r2SCAN gives Al$_2$NP in P3m1 (-1% biaxial strain in the (0001) plane) an energy relative to the unstrained cell of 2.307 meV/atom and a mean in-plane stress, positive in tension of -2.424 GPa.

PET-MAD-S 1.6 (machine-learned potential) predicts that CsScTe$_2$ in P6$_3$/mmc has a bulk modulus of 31 GPa.

Experiment gives GaS (3-layer polytype, R3m) a band gap of 2.53 eV (nanostructure, optical). HSE06+D3(BJ) predicts that GaS in R3m has a calculated band gap of 2.35 eV.

r²SCANh gives CsNaCdS$_2$ in I-4m2 a calculated smallest direct gap of 2.799 eV.

PBEsol predicts that In2SiO in I-42d has an elastic constant C33 of 104.3 GPa, an elastic constant C44 of 30.40 GPa and a Poisson's ratio (Hill average) of 0.381.

WC predicts that Si$_2$CSn in Fmm2 has a formation energy of 0.40 eV/atom.

r2SCAN gives Cs$_2$La$_2$ZnCdSe$_6$ in Amm2 (on the lattice of Cs2La2ZnCdTe6) (remark: without LO-TO splitting) a highest zone-center phonon frequency of 221 cm-1.

r2SCAN predicts that CsLiH2 in R3m has a lowest optical phonon at the zone centre (negative if imaginary) of -166.4 cm⁻¹, a mean electronic relative permittivity of 3.529, a long-wavelength refractive index (mean over directions) of 1.879 and a birefringence (extraordinary less ordinary index) of 0.067.